Crystal  Symmetry  Case  experimental value  Functional  Remark  Result
InGa5P5Sb  P3m1, trigonal  -  -  GFN1-xTB (tight binding)  -  lowest optical phonon frequency at Γ (imaginary shown as negative) 27.37 1/cm
Ti2Zr4B3C  C2, monoclinic  fixed Hf2Zr4B3C cell  -  PBEsol  without LO-TO splitting  highest phonon wavenumber at q = 0 (without LO–TO splitting) 538 1/cm
SnGe5Si2  R3m, rhombohedral  -  -  PBEsol  -  ΔH_f 0.05 eV/atom
zinc-blende boron phosphide  F-43m, cubic  uniaxial strain ∥ [110]: +2%  unstrained BP (zincblende, F-43m): electronic permittivity 8.6, refractive index 3.1 (visible range)  BLYP  -  lowest optical phonon frequency at Γ (imaginary shown as negative) 746.1 1/cm; ε_∞ (isotropic average) 8.846; long-wavelength index of refraction (isotropic average) 2.974
KCdSbCl6  P312, trigonal  -1% biaxial strain parallel to (0001)  -  HISS+SOC  -  lowest optical phonon frequency at Γ (imaginary shown as negative) 18.07 1/cm
InSbSe3  Cmc2_1, orthorhombic  uniaxial strain ∥ [100]: -3%  unstrained InSbSe3 (Pnma): band gap 0.92 eV (optical measurement)  GW (G₀W₀@HSE06)  -  calculated band gap E_g 1.02 eV
magnesium hexafluorotitanate  Fm-3m, cubic  -  -  r2SCAN  doubtful  electron band mass 6.32 m_0
Ca3GeS4  Pmm2  -  -  PET-OMat-S (machine-learned potential)  -  ΔH_f -1.66 eV/atom
Ti2V3CN4  P-6m2  -  -  PET-OMat-S (machine-learned potential)  -  mean atomic volume 9.2 Å³ per atom
CTi2  P-3m1, trigonal  -  -  MACE-MPA-0 (machine-learned potential)  -  mean atomic volume 13.3 Å³ per atom
GeSiC2  R3m  +1% uniaxial strain along [0001]  -  HSE06  -  calculated direct band gap 2.917 eV
LiNbPtCd  F-43m, cubic  -  -  PBEsol  -  electron band mass 0.25 m_0